Simulation summary

Ga3P2Bi (space group I-4m2) by LDA → calculated band gap 0.0 eV
Ti₂HfCN₂ (space group P3m1) by PBE → calculated band gap 0.0 eV
Zn2SSe (space group P3m1), +2% biaxial strain in the (0001) plane by Stillinger-Weber (force field) → volume 22 Å³/atom
LiZrNbAg (space group Pmm2), -1% biaxial strain in the (100) plane by r2SCAN (remark: doubtful) → energy relative to the unstrained cell 1.332 meV/atom
BaZnF₄ (barium zinc fluoride) (space group Cmc2₁), under uniaxial strain of +1% in the [100] direction, other dimensions fixed by r2SCAN → mean distance to the nearest neighbour 2.111 Å, shortest distance from Ba to its first shell of neighbours 2.645 Å, longest distance from Ba to its first shell of neighbours 3.008 Å
InB₄Sb₅ (space group R3m) by PET-OMAD-S (machine-learned potential) → bulk modulus 68 GPa
MnO2 (space group Fd-3m), -1.5% biaxial strain in the (001) plane by CHGNet 0.3.0+D3(BJ) (machine-learned potential) → volume 11 Å³/atom; vs experiment: unstrained MnO2 (P42/mnm): volume = 9.21 Å³/atom (diffraction)
PtCoO2 (space group R-3m) by PBEsol (remark: doubtful) → density of states within about 0.2 eV of the Fermi level 0.166 states/eV per atom, mean Fermi velocity 6.383 10⁵ m/s
Na₆AsPO₈ (space group P23), 7.5 GPa by PBE → mean electron effective mass 0.47 m_e
Al2CS (space group R3m), +2% uniaxial strain along [11-20] by PBE0 → calculated band gap 2.3 eV
PbSiCl₆ (space group P312) by PBEsol+D3 → volume 28 Å³/atom
zinc-blende gallium nitride, biaxial ε∥ = -1.2%, (001) plane by PBEsol → energy relative to the unstrained cell 2.784 meV/atom, mean in-plane stress, positive in tension -3.232 GPa
AlIn₃N₄ (space group R3m), biaxial ε∥ = -0.8%, (0001) plane by GFN1-xTB (tight binding) → energy relative to the unstrained cell 0.906 meV/atom, mean in-plane stress, positive in tension -1.157 GPa
Hf2ZrTiSe8 (space group I-4) by PBEsol → volume 23 Å³/atom
PbZrO₃ (lead zirconate) (space group P4mm) by r2SCAN → volume 15 Å³/atom; vs experiment: PbZrO3 (Pbam): volume = 14.25 Å³/atom (300 K, diffraction)
CuMgP (space group Pnma), shear strain of +5.4% between the [001] and [010] directions by HSEsol → calculated band gap 0.6 eV